compound, symmetry, system, experimental value, method, remark, result
Mg-Ti-Ru compound Mg3Ti2Ru, P4/mmm, -, -, PBEsol, -, calculated band gap 0.0 eV
Ti6TaSiC4, P-6m2, -, -, PBEsol, -, K0 193 GPa
half-Heusler VFeSb, -, at 2.5 GPa, -, PBEsol+DMFT, -, largest long-lived d-shell local moment in the paramagnetic state 0.000 μ_B; instantaneous d-shell moment (maximum over sites) 1.862 μ_B
GaAsSiSe, P3m1, -, -, rev-vdW-DF2, -, calculated band gap 0.6 eV
Cu2HgSnSe3Te, Cm, -, -, PBEsol, -, formation energy from the elements -0.2 eV per atom
Nb-Co-Cu compound NbCo2Cu, P4/mmm, -, -, PBEsol, -, wavenumber of the lowest-lying optical phonon at the Brillouin zone centre (negative if imaginary) 156.5 1/cm
BeTe, F-43m, +0.5% uniaxial strain along [001], "BeTe (F-43m): highest zone-centre phonon = 461 cm⁻¹ (film, Raman scattering)", r²SCAN, without LO-TO splitting, ω_max(Γ) 455 1/cm
CuTi2As3 (copper titanium arsenide), P-4m2, -, -, HSE06, without LO-TO splitting, ω_max(Γ) 297 1/cm